Calculated properties

Crystal & Space group & System & Functional & Effective mass of electrons [m₀] & experiment \\
\hline
In$_{2}$CdS$_{4}$ & Fd$\bar{3}$m & - & DFT-PBEsol & 0.11 & electron mass = 0.19 m_e (single crystal, density-of-states mass from Seebeck and Hall measurements) \\
ScIn$_{3}$S$_{6}$ & R$\bar{3}$ & -0.5% biaxial strain parallel to (10$\bar{1}$0) & DFT-PBEsol & 0.15 & - \\
delafossite AgInO$_{2}$ & - & - & BLYP+D3 & 0.28 & - \\
XeF$_{2}$ & I4/mmm & +1.5% [001] uniaxial strain & mBEEF & 1.86 & - \\